Computed values

r²SCAN run on ZrPt2In7 [I4/mmm] finished: volume = 22.0 Å³ per atom
r²SCAN run on Pt3Ga5Ge [C2/c] finished: volume = 17.5 Å³ per atom
r²SCAN run on Y17CrZr6O36 [P1] finished: volume = 14.3 Å³ per atom
r2SCAN+rVV10 run on SnGeTe2 [R3m], non-spin-polarized finished: volume = 29.5 Å³ per atom
r²SCAN run on GeVTe6 [C2] finished: volume = 36.4 Å³ per atom
LDA run on TaCr2 [P63/mmc] finished: volume = 13.1 Å³ per atom [experiment: volume = 14.11 Å³/atom (diffraction)]
r²SCAN run on Zn3Te2Se [Cc] finished: volume = 26.5 Å³ per atom
r²SCAN run on MgAl2O4 spinel [Fd-3m] finished: volume = 9.4 Å³ per atom [experiment: volume = 9.87 Å³/atom (diffraction)]
r2SCAN+D4 run on Tm3N2 [R-3m] finished: volume = 17.0 Å³ per atom
r²SCAN run on Ba24Sc23GaO60 [Pm] finished: volume = 15.6 Å³ per atom
HSE06 run on Ca2Ta2O7 [Imma] finished: volume = 13.0 Å³ per atom [experiment: Ca2Ta2O7 (Fd-3m): volume = 12.67 Å³/atom (diffraction)]
r²SCAN run on MgMnO3 [R-3] finished: volume = 9.6 Å³ per atom
r²SCAN run on defect chalcopyrite zinc aluminum telluride finished: volume = 31.1 Å³ per atom
r2SCAN+rVV10 run on CaSb2Te4 [R-3m] finished: volume = 33.0 Å³ per atom
r²SCAN run on Sc5Cu2Sb [I4/mcm] finished: volume = 20.5 Å³ per atom
r²SCAN run on Sr24Hf6O35Se [P1] finished: volume = 16.1 Å³ per atom
r²SCAN run on Zr2C [P-3m1], no spin finished: volume = 17.5 Å³ per atom
r²SCAN run on LaPt6B2 [R-3m] finished: volume = 15.8 Å³ per atom
B3LYP run on Ba8Sr7Bi8In8TiO48 [P1] finished: volume = 15.4 Å³ per atom
r2SCAN+rVV10 run on diiron trisulfide [Cc] finished: volume = 20.8 Å³ per atom
GGA-PBEsol run on Pd2In [Pnma] finished: volume = 16.2 Å³ per atom
r2SCAN+rVV10 run on SrEuAs2 [P-62m] finished: volume = 29.3 Å³ per atom
r²SCAN run on Zr4SiC2 [Cmcm] finished: volume = 16.2 Å³ per atom
GGA-PBEsol run on NbRe [Cmmm] finished: volume = 15.8 Å³ per atom